Calculated properties

Formula  Symmetry  Case  Theory  Result  experiment
Mo₁₂O₄₈SnZn₁₁  C2, no. 5  -  r2SCANh  E_form -2.0 eV/atom  -
La16RuPd31B32C16  I-42m  -  r2SCAN  magnetic moment per atom 0.0 μB per atom  -
Y2Te3  Fddd  temperature: 300  Boltzmann equation in r2SCAN+rVV10  κl,avg (300 K, phonon BTE, r2SCAN) 2.89 W/(m·K); lattice thermal conductivity along the least conductive direction at 300 K (BTE, r2SCAN) 2.75 W/(m·K); ratio of largest to smallest principal lattice thermal conductivity at 300 K from the phonon Boltzmann equation at the r²SCAN level 1.13; mean relative phonon linewidth at 300 K (BTE, r2SCAN) 0.99 %; coherence fraction κC/(κP + κC) at 300 K from r2SCAN BTE calculations 6.12 %  -
CuOSeY  P4/nmm, no. 129  -  HSE06  calculated smallest direct gap 2.43 eV; calculated band gap in the presence of spin-orbit coupling 2.35 eV  optical gap 2.58 eV (tetragonal, powder, direct, diffuse reflection), band gap 2.58 eV (tetragonal layered LaCuOS-type, powder, diffuse reflectance)
ThCu4Au  F-43m  face: (1 0 0)  PBEsol  γ_(100) for the most stable termination 1.59 J m⁻²; WF of the (100) termination with the lowest surface energy 2.84 eV  -
Bi₅KNb₄O₁₈  Cm, no. 8  -  HSE06  calculated VBM–CBM gap 4.1 eV  -
Sc5Re2C7  Cmmm  -  r2SCAN  density ρ 6.63 g/cm^3; energy above the convex hull of competing phases -82 meV/atom; crystal binding energy relative to isolated atoms 6.93 eV/atom; DOS(EF) 0.18 per eV per atom  -
Ba4ZrNb9O18  I4/mmm  -  r2SCAN  modulus of rigidity 115 GPa; Young's modulus 286 GPa  -
Co₁₃Pt₂  P-1, no. 2  -  r2SCAN  density ρ 10.93 g/cm^3; energy above the convex hull of competing phases 40 meV/atom; crystal binding energy relative to isolated atoms 4.88 eV/atom; DOS(EF) 0.79 per eV per atom  -
B₂Co₂Ta  I4/mmm, no. 139  -  r2SCAN  cell volume per atom 9 Å³ per atom  -
CdGaSSb  Pca2₁, no. 29  -  G0W0@r2SCAN  calculated Eg^G₀W₀ 1.47 eV  -
ReB2-type B₂Mn  -  -  r2SCAN  cell volume per atom 8 Å³ per atom  B2Mn (P6/mmm): volume 7.92 Å³/atom (diffraction)
Sb2SiSe4  R3m  -  vdW-DF-cx  calculated VBM–CBM gap 0.0 eV  -
AlFeMn₂  Imm2, no. 44  -  r2SCAN  cell volume per atom 13 Å³ per atom  -
S₄Tl₃  R-3m, no. 166  (01-12) facet  r2SCAN+rVV10  E_surf 0.3 J m⁻²  -
rock-salt SeSr  Fm-3m, no. 225  -  r2SCAN+rVV10  density ρ 4.55 g/cm^3; crystal binding energy relative to isolated atoms 4.71 eV/atom  density 4.54 g/cm³, cohesive energy 776 kJ/mol, or 4.02 eV per atom (heats of formation)
Cu2ZrCl6  P1  (001) surface  r2SCAN+D4  E_surf 0.1 J m⁻²  -
O₄SnZr  Cmmm, no. 65  -  r2SCAN, of the electrons alone, at long wavelengths  linear birefringence 0.148; n 2.079  -
BrClTl  Fmm2, no. 42  (010) facet  r2SCAN+rVV10  ionisation energy 7.0 eV  -
Mo3Ni3C  Fd-3m  -  r2SCAN  modulus of rigidity 122 GPa; Young's modulus 319 GPa  -
Ca3Al2O6  R3  -  HSE06  calculated VBM–CBM gap 5.1 eV  -
Bi₂Mg₄O₉  P-3c1, no. 165  -  PBE0  bandgap calculated with the PBE0 hybrid functional 3.56 eV  -
Bi₂S₅Sn₂  P-3m1, no. 164  -  r2SCAN+rVV10  E_form -0.4 eV/atom  -
Al₂BiP  I-42d, no. 122  (110) facet  r2SCAN  ionisation energy 5.1 eV  -